BaAl2H8 [R-3m]; DFT-HSE06; computed smallest direct gap: 5.17 eV
ScB6S4 [R-3]; DFT-HSE06; computed smallest direct gap: 1.44 eV
Li2ZnIn2O5 [Cm]; DFT-HSE06; computed smallest direct gap: 3.66 eV
TlMg2H2F7 [Amm2]; DFT-HSE06; computed smallest direct gap: 5.28 eV
SrHfS2 [P63/mmc]; DFT-HSE06; computed smallest direct gap: 0.74 eV
UO2Br2 [Pnma]; DFT-HSE06; computed smallest direct gap: 2.64 eV
CdCl2 [R-3m]; DFT-HSE06; computed smallest direct gap: 5.12 eV [observed: band gap 6.4 eV (single crystal, near-normal-incidence reflectance)]
LuOBr [P4/nmm]; DFT-HSE06; computed smallest direct gap: 5.50 eV
Y2GeBr2 [R-3m]; DFT-HSE06; computed smallest direct gap: 1.06 eV
defect chalcopyrite HgGa2Se4 [I-4]; DFT-HSE06; computed smallest direct gap: 1.77 eV [observed: smallest direct gap 1.95 eV (thiogallate, 300 K, optical)]
Y2O2(SeO3) [P21/m]; r2SCAN+rVV10; computed smallest direct gap: 4.59 eV
hexagonal GeO2, non-spin-polarized; HSE06+D3; computed smallest direct gap: 5.62 eV; crystal density: 4.32 g/cm3 [observed: GeO2 (hexagonal quartz-like, P3121): density 4.28 g/cm³; GeO2 (hexagonal, quartz type, P3121): band gap 6.6 eV]
Be4GaAsTe4 [R3m]; DFT-HSE06; computed smallest direct gap: 2.13 eV
Mg2RuH6 [Fm-3m]; DFT-HSE06; computed smallest direct gap: 4.53 eV
LaBiO3 [P4/nmm]; DFT-HSE06; computed smallest direct gap: 1.41 eV
Pb2ZrTiO6 [I4mm]; DFT-HSE06; computed smallest direct gap: 3.81 eV
Na3SiHS3 [R3m]; DFT-r2SCAN; computed smallest direct gap: 4.32 eV
β-Cu2HgI4 [I-42m]; DFT-HSE06; computed smallest direct gap: 1.78 eV [observed: Cu2HgI4 (I-42m): band gap 1.96 eV (film, optical measurement)]
CuSe3Br [Pmna]; HSE06+D3; computed smallest direct gap: 1.90 eV; crystal density: 5.42 g/cm3; signed distance to the hull of all other phases (positive above): -6 meV atom⁻¹
rock-salt ScN [Fm-3m]; DFT-r2SCAN; computed smallest direct gap: 1.29 eV [observed: smallest direct gap 2.1 eV (rock-salt)]
Sr3Ti2Nb2O12 [R3]; DFT-HSE06; computed smallest direct gap: 3.58 eV
rutile PbO2; HSE06+D3; computed smallest direct gap: 0.49 eV; crystal density: 9.76 g/cm3; signed distance to the hull of all other phases (positive above): -31 meV atom⁻¹ [observed: density 9.37 g/cm³ (298 K)]
MgBeSe2 [Pna21]; DFT-HSE06; computed smallest direct gap: 4.16 eV
ordered Mg0.5Zn0.5O [C2/m]; DFT-HSE06; computed smallest direct gap: 4.80 eV [observed: Mg0.5Zn0.5O (alloy, P63mc): band gap 4.5 eV (film)]
Zn2ZrON2 [P3m1]; HSE06+D3; computed smallest direct gap: 2.17 eV; crystal density: 6.12 g/cm3
Ag3AsS4 [Pmn21]; DFT-HSE06; computed smallest direct gap: 1.57 eV
LaSeI [R-3m]; HSE06+D3; computed smallest direct gap: 3.42 eV; crystal density: 5.39 g/cm3; signed distance to the hull of all other phases (positive above): 70 meV atom⁻¹
KSrTaO4 [I4mm]; DFT-HSE06; computed smallest direct gap: 3.81 eV
SrSnSe2 [Pmn21]; DFT-HSE06; computed smallest direct gap: 1.07 eV
CsAlS2 [C2/c]; DFT-HSE06; computed smallest direct gap: 4.68 eV
double perovskite Ba2CoWO6; r2SCAN+U; computed smallest direct gap: 2.93 eV
CsAs4O6F [P6/mmm]; DFT-HSE06; computed smallest direct gap: 4.91 eV